## trigonal Al3NiSr3Ge2 in P31m, neutral Al self-interstitial, 27-atom host supercell
r²SCAN results
mean density of states in a window of roughly ±0.4 eV centred on E_F: 0.279 states/eV per atom

## wurtzite-derived Mg2PN3, In atom occupying a Mg lattice site, 1 in every 16 substituted
HSE results
computed largest gap near E_F: 2.782 eV
computed highest occupied to lowest unoccupied eigenvalue gap: 0.896 eV
net μ_spin per cell: 1 μB
highest spin moment of any atom: 0.173 μB
observed: undoped Mg2PN3 (Cmc21): band gap 5.0 eV (powder, diffuse reflectance)

## Sc3FeIn3Ge2 in P-62m, (10-10) surface, 6.1 Å film
r²SCAN results
work function: 3.82 eV

## orthorhombic NiSc3C4(100) slab in Immm, thickness t = 5.1 Å
HSE results
remark: doubtful: it includes the strain energy of another functional's geometry
E_surf: 2.24 J m-2

## orthorhombic AlZnNO in Pmc21, Cl atom occupying an O lattice site, 1 in every 8 substituted
GGA-PBEsol results
substitution energy E_sub: 4.83 eV

## W2IrPt in P4/mmm, (110) surface, 5.8 Å film
HSE12s results
computed VBM–CBM gap: 0.00 eV

## Sc4GeS3, slab cut parallel to the (100) plane, with a thickness of about 8 Å
DFT-LDA results
remark: doubtful
mean density of states in a window of roughly ±0.2 eV centred on E_F: 0.331 states/eV per atom

## MgPd2Cu in Fm-3m, (110) surface, 8.6 Å film
r2SCAN+SOC results
remark: doubtful
work function: 4.36 eV

## orthorhombic Ga2Zn4Y(110) slab in Cmmm, thickness t = 11.6 Å
PET-OMAD-S (machine-learned potential) results
E_surf: 1.16 J m-2

## tetragonal Co3MoSi5 in I-4m2, neutral Mo antisite on the Si site (site 3 of 3), 36-atom supercell, elemental reference states
DFT-LDA results
remark: doubtful: it includes the strain energy of another functional's geometry
energy of formation: 1.31 eV

## Hf3FeRh2 in P4/mmm
DFT-LDA results
computed VBM–CBM gap: 0.00 eV

## orthorhombic GaAl2Zn2AuY3 in Amm2
r²SCAN results
mean nearest-neighbour (NN) distance of gallium for a coordination number of 12: 3.044 angstrom